Simulation summary

## tetragonal ScRuCo$_{2}$C (scandium ruthenium cobalt carbide) (P4/mmm), +2% equibiaxial strain in (001)
HSE06 results
magnetization M: 0.5 μ_B/atom

## tetragonal FeIr$_{4}$ intermetallic (I4/m)
r²SCAN results
remark: not the ground state
magnetization M: 0.7 μ_B/atom

## MoVS2Se2 (P3m1), at 4 GPa
BEEF-vdW results
magnetization M: 0.1 μ_B/atom

## Sr2CoAuO (P4/mmm)
r2SCAN+SOC results
magnetization M: 0.2 μ_B/atom

## cubic V$_{2}$MoFe intermetallic (F$\bar{4}$3m)
vdW-DF-cx results
magnetization M: 0.1 μ_B/atom

## Li2CrOF5 (Cm), on the lattice of Li2MoOF5
HSE06 results
magnetization M: 0.1 μ_B/atom

## Y2RuCo3 (R-3m)
vdW-DF results
magnetization M: 0.5 μ_B/atom

## rhombohedral BFO, -2% equibiaxial strain in (10$\bar{1}$0)
HSE06 results
magnetization M: 0.0 μ_B/atom
lab value: BiFeO3 (perovskite): saturation moment per atom = 0.01 μB (in a saturating field, 5 K, weak ferromagnetism of canted antiferromagnet, epitaxial film, SQUID magnetometry)

## tetragonal AsMnOSc (P4/nmm)
r2SCAN+rVV10 results
magnetization M: 0.8 μ_B/atom

## monoclinic cobalt metaborate (CoB$_{2}$O$_{4}$) (C2/c)
HISS results
remark: not the ground state
magnetization M: 0.4 μ_B/atom

## MnAgAu2S4 (I-42m)
r²SCAN results
magnetization M: 0.3 μ_B/atom

## orthorhombic TaCrMn intermetallic (Imma)
PBEsol results
magnetization M: 0.3 μ_B/atom

## tetragonal MgCo intermetallic (P4/mmm)
PBEsol results
magnetization M: 0.5 μ_B/atom

## C15 Co$_{2}$Ta
r²SCAN results
magnetization M: 1.0 μ_B/atom

## L10 CrPt
PBEsol results
magnetization M: 0.0 μ_B/atom

## MgMn5SSe5 (Cm)
PBEsol+SOC results
remark: not the ground state
magnetization M: 2.0 μ_B/atom

## tetragonal NbVF$_{6}$ (niobium vanadium fluoride) (I4/mmm), +1.5% equibiaxial strain in (001)
HSE06 results
magnetization M: 0.0 μ_B/atom

## MnGa (P213)
LDA results
magnetization M: 1.5 μ_B/atom

## tetragonal Ti$_{2}$NiSi (titanium nickel silicide) (P4/mmm), in the unit cell of V$_{2}$NiSi
HSE06 results
magnetization M: 0.6 μ_B/atom

## Mn2CoIn (F-43m)
HISS results
remark: not the ground state
magnetization M: 2.7 μ_B/atom
lab value: saturation moment per atom = 0.475 μB (polycrystal, 5 K, SQUID)

## rhombohedral Mg$_{2}$Co$_{3}$Ga intermetallic (R$\bar{3}$m)
MN15-L results
magnetization M: 0.8 μ_B/atom

## trigonal MgMn$_{3}$Se$_{3}$Te (P3m1)
PBEsol results
remark: not the ground state
magnetization M: 1.9 μ_B/atom

## CsCl-type CoFe, -1.2% equibiaxial strain in (110)
r2SCAN+rVV10 results
magnetization M: 2.4 μ_B/atom
lab value: unstrained CoFe (CsCl type (B2), Pm-3m): saturation moment per atom = 2.35 μB (atomically ordered)

## rhombohedral YCrF$_{6}$ (yttrium chromium fluoride) (R$\bar{3}$), -3% equibiaxial strain in (0001)
PBEsol results
magnetization M: 0.4 μ_B/atom

## tetragonal Ni$_{8}$Sn intermetallic (I4/mmm), +3% (001) biaxial strain, out-of-plane dimension fixed
r²SCAN results
magnetization M: 0.5 μ_B/atom

## tetragonal BaHO$_{2}$V (P4/mmm)
AM05 results
magnetization M: 0.4 μ_B/atom

## SrCoCu₂O₄ (P4/mmm)
mTASK results
magnetization M: 0.4 μ_B/atom

## rhombohedral Sr$_{2}$FeAgO$_{6}$ (strontium iron silver oxide) (R$\bar{3}$)
AM05 results
magnetization M: 0.4 μ_B/atom

## Mn2N (Pnnm)
revTPSS results
magnetization M: 1.5 μ_B/atom

## tetragonal NiAu intermetallic (P4/nmm), P = 8 GPa
rMS-RPBEl results
magnetization M: 0.3 μ_B/atom

## Na₂RuCl₆ (R3̄)
PBEsol results
magnetization M: 0.2 μ_B/atom

## cubic MnCo$_{3}$ intermetallic (Pm$\bar{3}$m)
r²SCAN results
magnetization M: 2.2 μ_B/atom
lab value: Co0.75Mn0.25 (alloy, Fm-3m): saturation moment per atom = 0.5 μB (magnetisation)